Calculated properties

When F substituting for O (site 1 of 3) in MgSc2GeO6 (space group P21/c) (1 in 24) is calculated with DFT-r2SCAN, the total magnetic moment per cell is 1 μ_B and the largest atomic spin magnetic moment is 0.125 μ_B.
When the (10-10) face of MnNbP2 (space group P-3m1) (11.3 Å slab) is calculated with DFT-PBEsol, the net spin moment is 0.6 Bohr magnetons per atom.
When the (10-10) face of SnO2 (space group P3_121) (10.6 Å slab) is calculated with DFT-r2SCAN, the E_vac − E_VBM is 8.0 eV. Experiment gives SnO2 (rutile, P42/mnm) an ionisation energy of 8.5 eV.
We ran revTPSS on TiMo3CN3 (space group P3m1) (remark: doubtful: it includes the strain energy of another functional's geometry) and found that its E_f is -0.5 eV per atom.
When half-Heusler ScPdSb (space group F-43m) is calculated with DFT-PBE (remark: doubtful: the gap is so narrow that the bands may be inverted), the hole eff. mass (directional harmonic avg.) is 0.303 m_0.
We ran DFT-PBEsol on the (001) surface of Ti2Pd3 (space group Cmcm) (6.8 Å film) and found that its workfunction is 4.4 eV.
We ran DFT-PBEsol on ReRu (space group P3m1) and found that its mean density of states in a window of roughly ±0.4 eV centred on EF is 0.753 states/eV per atom.
We ran DFT (LDA) on a 2D sheet of Bi2Te3 (space group R-3m) (1L) and found that its electron affinity χ is 4.6 eV. Experimentally, Bi2Te3 (R-3m) has an electron affinity of 5.2 eV.
We ran DFT-PBEsol on the (100) face of Th2S3-type Ti2O3 (7.9 Å slab) and found that its workfunction is 4.5 eV. As measured, Ti2O3 (R-3c) has a work function of 3.9 eV (single crystal, (10-12) face, UHV cleaved).
When TaNb2N3 (space group Cm) is calculated with DFT-r2SCAN (remark: doubtful), the mean density of states in a window of roughly ±0.2 eV centred on EF is 0.058 states/eV per atom.
We ran DFT-PBE on a (100) surface slab of RbGaF4 (film thickness ~7 Å, plane indexed on the ordered lattice, H replacing the outermost F atoms) and found that its electron affinity χ is 1.2 eV.
We ran DFT-PBE on a neutral C-on-In antisite (C(In)) in Nb2InC MAX phase (space group P6_3/mmc) (32-atom supercell, elemental reference states) and found that its defect formation enthalpy ΔHf is 3.1 eV.
We ran DFT-PBEsol on the (10-10) surface of Pb4S3Se (space group R-3m) (6.1 Å film) and found that its mean NN distance is 2.709 angstrom, its distance between the top and bottom atomic planes of the slab is 6.441 angstrom and its minimum atomic pair distance r_min is 2.558 angstrom.
When CdHg3STe3 (space group Pmm2) is calculated with r2SCAN+D4, the atomic volume is 33 Å^3/atom.
We ran DFT-r2SCAN on substitutional Ge on the Al site (Ge(Al)) (site 3 of 3) in Al3GaO6 (space group Cm) (sublattice concentration 1/12) and found that its unit-cell parameter a is 11.96 angstrom, its b is 2.949 angstrom, its unit-cell edge length c is 5.761 angstrom, its average distance from the dopant site to its 4 nearest neighbors is 1.879 angstrom and its per-atom volume change ΔV/V0 is 1.560 %.
When a (100) surface slab of MnAlGe (around 8 angstroms thick, outermost manganese swapped out for chromium) is calculated with RPBE, the net spin moment is 0.8 Bohr magnetons per atom.
When the (10-10) face of hexagonal ZnS (6.6 Å slab) is calculated with HSE06@PBE, the calculated minimum direct energy gap is 3.548 eV. Experiment gives bulk ZnS (2H, P63mc) a band gap of 3.91 eV (2 K, gap at Gamma).
We ran PBEsol+U on the (0001) surface of CoTiO3 (space group R-3) (4.7 Å film) and found that its largest atomic spin magnetic moment is 2.548 μ_B.
We ran HSE06@PBE on a 2D sheet of HfSSe (space group P3m1) (1L) and found that its calculated Eg is 1.6 eV.
When a 2D sheet of α-GeS (1L) is calculated with DFT (LDA), the E_f is -0.2 eV per atom.
When substitutional Zr on the Hf site (Zr(Hf)) in HfTi4N5 (space group I4/m) (Zr doping level: 25%) is calculated with DFT-PBEsol, the unit-cell parameter a is 6.766 angstrom, the unit-cell edge length c is 4.281 angstrom, the average distance from the dopant site to its 6 nearest neighbors is 2.182 angstrom and the per-atom volume change ΔV/V0 is 0.165 %.
We ran DFT-PBEsol on CdHgTe2 (space group P-4m2) and found that its unit-cell parameter a is 4.607 angstrom and its unit-cell edge length c is 6.490 angstrom.
When a neutral Al vacancy (V(Al)) (site 2 of 3) in LuAl3O6 (space group R3) (40 atoms per supercell) is calculated with DFT-PBE, the total magnetic moment per cell is 3.001 μ_B and the largest atomic spin magnetic moment is 0.311 μ_B.
When Sn2Pb6Se5S3 (space group Pm) is calculated with DFT-PBEsol, the E_f is -0.5 eV per atom.
We ran DFT-PBEsol on the (100) face of TiNbO4 (space group Cmmm) (13.2 Å slab) and found that its mean NN distance is 1.908 angstrom, its distance between the top and bottom atomic planes of the slab is 12.79 angstrom and its minimum atomic pair distance r_min is 1.810 angstrom.
We ran DFT-PBE on Fe2RhCo (space group Cmcm) and found that its atomic volume is 13 Å^3/atom.
We ran DFT-r2SCAN on clinobisvanite (BiVO4) and found that its calculated Eg is 1.1 eV.
We ran DFT-PBE on Hg8SeS3Te4 (space group P3m1) (remark: doubtful: it includes the strain energy of another functional's geometry) and found that its enthalpy of mixing ΔH_mix from the P3m1 end members Hg2SeTe and Hg2STe is -0.227 meV/atom.
We ran DFT (LDA) on substitutional Mg on the Pb site (Mg(Pb)) in Ti3Pb (space group P6_3/mmc) (25% Mg doping, +1.2% biaxial strain in the (0001) plane) and found that its mean density of states in a window of roughly ±0.4 eV centred on EF is 1.238 states/eV per atom.
When a (001) film of Ir (about 10 Å thick, with Co for the outermost Ir) is calculated with DFT-PBEsol, the workfunction is 4.5 eV.
We ran AM05 on Fe2Co6PdPtNi6 (space group I4mm) and found that its mean density of states in a window of roughly ±0.4 eV centred on EF is 1.137 states/eV per atom, its spin polarisation near the Fermi level is -62.02 % and its largest atomic spin magnetic moment is 2.760 μ_B.
We ran DFT-PBEsol on InAlO3 (space group Cm) and found that its calculated Eg is 2.0 eV.